Simulation summary

orthorhombic LaAlRu (space group #74) (ε_biaxial = +2.25%, strain plane (001) in the ordered-cell basis) was studied in DFT-PBE, where its lattice constant a equals 6.009 Å, its lattice constant b equals 6.042 Å and its lattice constant c equals 6.844 Å.
Within DFT-PBE, the (100) surface of Co2AgCu4 (space group C2/m) (10.5 Å film) is found to have a surface energy of 1.7 J/m2.
Within non-SCC DFTB+LJ (tight binding), hexagonal boron nitride (space group #187) (remark: doubtful) is found to have a hole mass (harmonic mean over directions) of 0.966 m_e.
Within PET-OMat-S (machine-learned potential), rhombohedral KYS2 (space group #166) is found to have a volume of 26 Å³/atom. In the lab, it shows a volume of 25.54 Å³/atom (293 K, diffraction).